{"formula": "Pb4Si3C", "sg": "P3m1, no. 156", "xc": "HSE06", "remark": "without LO-TO splitting", "top zone-centre optical mode [cm^-1]": 494}
{"formula": "GaNiTi4C2", "sg": "P-6m2, no. 187", "xc": "MACE-MPA-0 (machine-learned potential)", "remark": "without LO-TO splitting", "top zone-centre optical mode [cm^-1]": 486}
{"formula": "AuRbH2I4", "sg": "I222, no. 23", "case": "in the unit cell of RbAgH2I4", "xc": "optB88-vdW", "remark": "without LO-TO splitting", "top zone-centre optical mode [cm^-1]": 625}
{"formula": "Cu3N", "sg": "Pm-3m, no. 221", "xc": "PBEsol", "remark": "without LO-TO splitting", "top zone-centre optical mode [cm^-1]": 673, "experiment": "Cu3N (cubic anti-ReO3, Pm-3m): highest zone-centre phonon 629.1 cm⁻¹ (film, FTIR reflectivity and transmissivity)"}
{"formula": "InScO3", "sg": "R-3, no. 148", "xc": "r²SCAN", "remark": "without LO-TO splitting", "top zone-centre optical mode [cm^-1]": 632}
{"formula": "Ga2Na2OSe3", "sg": "C2, no. 5", "xc": "MACE-MPA-0+D3(BJ) (machine-learned potential)", "remark": "without LO-TO splitting", "top zone-centre optical mode [cm^-1]": 598}
{"formula": "PdNiCo2Zr8", "sg": "P422, no. 89", "xc": "r²SCAN", "remark": "without LO-TO splitting", "top zone-centre optical mode [cm^-1]": 206}
{"formula": "Na3WO3F3", "sg": "R3", "xc": "r²SCAN+D3(BJ)-ATM", "remark": "without LO-TO splitting", "top zone-centre optical mode [cm^-1]": 938}
{"formula": "Sr4GeTeI2", "sg": "P2/m, no. 10", "case": "uniaxial strain ∥ [100]: -1.5%", "xc": "r²SCAN", "remark": "without LO-TO splitting", "top zone-centre optical mode [cm^-1]": 167}
{"formula": "chalcopyrite ZnSnAs2", "sg": "I-42d", "case": "+1% biaxial strain in the (001) plane", "xc": "LDA", "remark": "without LO-TO splitting", "top zone-centre optical mode [cm^-1]": 246}
{"formula": "W2CuNi", "sg": "P4/mmm", "xc": "PET-OMat-S (machine-learned potential)", "remark": "without LO-TO splitting", "top zone-centre optical mode [cm^-1]": 234}
{"formula": "Na4H2O2BrCl", "sg": "Pm", "xc": "PET-OMat-S (machine-learned potential)", "remark": "without LO-TO splitting", "top zone-centre optical mode [cm^-1]": 3684}
{"formula": "AuKC2", "sg": "P42/mmc, no. 131", "case": "(001) plane strained biaxially by +2.4%", "xc": "PBEsol", "remark": "without LO-TO splitting", "top zone-centre optical mode [cm^-1]": 1923, "experiment": "unstrained AuKC2 (P4/mmm): highest zone-centre phonon 1997 cm⁻¹ (powder, Raman)"}
{"formula": "KAlF2Cl2", "sg": "P4/mmm", "xc": "PET-OMat-S (machine-learned potential)", "remark": "without LO-TO splitting", "top zone-centre optical mode [cm^-1]": 505}
{"formula": "InZr3B4", "sg": "Pmmm, no. 47", "xc": "MACE-MPA-0 (machine-learned potential)", "remark": "without LO-TO splitting", "top zone-centre optical mode [cm^-1]": 728}
{"formula": "NiGaP", "sg": "F-43m", "case": "on the lattice of NiAlP", "xc": "PBEsol", "remark": "without LO-TO splitting", "top zone-centre optical mode [cm^-1]": 253}
{"formula": "Cr3Si-type PtV3", "case": "uniaxial strain ∥ [110]: -0.75%", "xc": "CHGNet 0.3.0 (machine-learned potential)", "remark": "without LO-TO splitting", "top zone-centre optical mode [cm^-1]": 181}
{"formula": "InRuSc2", "sg": "P4/mmm, no. 123", "xc": "PET-OMAD-S (machine-learned potential)", "remark": "without LO-TO splitting", "top zone-centre optical mode [cm^-1]": 293}
{"formula": "BaCaBiSbO6", "sg": "R3", "xc": "r²SCAN", "remark": "without LO-TO splitting", "top zone-centre optical mode [cm^-1]": 670}
{"formula": "SbS2", "sg": "C2, no. 5", "case": "in the unit cell of AsS2", "xc": "rVV10", "remark": "without LO-TO splitting", "top zone-centre optical mode [cm^-1]": 468}
{"formula": "MgSrAsI", "sg": "R-3m, no. 166", "xc": "r²SCAN+D3(BJ)", "remark": "without LO-TO splitting", "top zone-centre optical mode [cm^-1]": 299}
{"formula": "B2CS", "sg": "I-42d, no. 122", "xc": "r²SCAN", "remark": "without LO-TO splitting", "top zone-centre optical mode [cm^-1]": 1014}
{"formula": "Ti2ZrSi2", "sg": "P4/mbm, no. 127", "xc": "HSE06", "remark": "without LO-TO splitting", "top zone-centre optical mode [cm^-1]": 434}
{"formula": "AgHg2BSe4", "sg": "I-4", "xc": "MACE-MPA-0 (machine-learned potential)", "remark": "without LO-TO splitting", "top zone-centre optical mode [cm^-1]": 480}
{"formula": "antiperovskite InLa3O", "xc": "r²SCAN", "remark": "without LO-TO splitting", "top zone-centre optical mode [cm^-1]": 333}
{"formula": "La2YLuO6", "sg": "P21/c", "xc": "PBEsol", "remark": "without LO-TO splitting", "top zone-centre optical mode [cm^-1]": 613}
{"formula": "Ag2CdGeS4", "sg": "I-42m", "case": "-1% uniaxial strain along [100]", "xc": "r²SCAN", "remark": "without LO-TO splitting", "top zone-centre optical mode [cm^-1]": 373}
{"formula": "AuYSe2", "sg": "R-3m, no. 166", "xc": "MACE-MPA-0 (machine-learned potential)", "remark": "without LO-TO splitting", "top zone-centre optical mode [cm^-1]": 256}
{"formula": "Hf3Se4Te2", "sg": "P-3m1, no. 164", "xc": "r²SCAN+rVV10", "remark": "without LO-TO splitting", "top zone-centre optical mode [cm^-1]": 221}
{"formula": "La2ScInO6", "sg": "R-3", "case": "on the lattice of La2AlInO6", "xc": "r²SCAN", "remark": "without LO-TO splitting", "top zone-centre optical mode [cm^-1]": 783}
{"formula": "Mg4RbP2As", "sg": "P4/mmm, no. 123", "xc": "PET-OMat-S+D3(BJ) (machine-learned potential)", "remark": "without LO-TO splitting", "top zone-centre optical mode [cm^-1]": 358}
{"formula": "Cd2PAt", "sg": "I-42d, no. 122", "xc": "PBEsol", "remark": "without LO-TO splitting", "top zone-centre optical mode [cm^-1]": 354}